DFT results

DFT (LDA) run on CaAg2GeS4 (I-42m), -1.5% uniaxial strain along [001] finished: density of states within about 0.2 eV of the Fermi energy = 0.013 states/eV per atom
GW (G0W0 from r2SCAN) run on Cd1 Mg1 Se1 Te1 (R3m, #160), (10-10) plane strained biaxially by +2% finished: calculated VBM–CBM gap = 1.94 eV
DFT-HSE06 run on Co3 Ga4 Pt1 (R3, #146), alternating spin-up and spin-down (0001) planes finished: calculated VBM–CBM gap = 0.34 eV
DFT (LDA) run on Zr2SC MAX phase finished: density of states within about 0.2 eV of the Fermi energy = 0.198 states/eV per atom
HSE06+D3(BJ) run on Sb4 Se3 (R-3m, #166), (0001) plane strained biaxially by -3% finished: mean atomic volume = 25.7 Å^3/atom
PBEsol+SOC run on Fe1 In3 Ir4 (P4/mmm, #123) finished: density of states within about 0.2 eV of the Fermi energy = 0.514 states/eV per atom, maximum spin magnetic moment on a single atom = 3.105 Bohr magnetons, maximum absolute m_orb over all atomic sites = 0.119 Bohr magnetons
DFT-r2SCAN run on IrAg7 (Fm-3m), at 3 GPa finished: density of states within about 0.2 eV of the Fermi energy = 0.363 states/eV per atom
PET-MAD-S 1.6 (machine-learned potential) run on HfTiGe2O8 (I-4), -1.6% biaxial strain in the (001) plane finished: mean atomic volume = 9.7 Å^3/atom
BEEF-vdW run on Al4 La1 Os1 (Pmma, #51), (010) plane strained biaxially by +1.2% (remark: doubtful) finished: strain energy per atom = 2.735 meV atom⁻¹
DFT (LDA) run on Ga1 Ti3 (Cmcm, #63) finished: mean atomic volume = 15.2 Å^3/atom [expt.: Ga1 Ti3 (P63/mmc): volume = 16.54 Å³/atom (diffraction)]
DFT-PBEsol run on Pd1 Se2 Zr6 (P-62m, #189) finished: lowest optical phonon frequency at Γ (imaginary shown as negative) = 92.18 cm⁻¹
PET-OMat-S (machine-learned potential) run on NiAgPt5 (R3m) finished: B0 = 203 GPa
r2SCAN+D3(BJ) run on C2N4O4S3 (C2/c), at 4.5 GPa finished: lattice parameter along the a axis = 12.68 Å, b = 8.025 Å, length of lattice vector c = 7.767 Å, volumetric mass density = 2.467 g/cm^3, average nearest-neighbor distance = 1.376 Å, minimum first-shell coordination distance d_min of S = 1.557 Å [expt.: C2N4O4S3 (C2/c): b = 8.436 Å (single crystal, 293 K, single-crystal X-ray diffraction, on the paper's own axes)]
vdW-DF2 run on In4 S3 Se5 (Cm, #8), Cm-ordered, unlike-pair fraction 40% (remark: doubtful: the gap is so narrow that the bands may be crossed or inverted) finished: calculated VBM–CBM gap = 0.14 eV
DFT-PBEsol run on Fe3 Ni2 Pd2 Pt1 (Amm2, #38), (010) plane strained biaxially by +1% finished: mean atomic volume = 12.7 Å^3/atom
MACE-MPA-0 (machine-learned potential) run on In8P4As3Sb (P3m1) (remark: without LO-TO splitting) finished: ω_max(Γ) = 321 cm⁻¹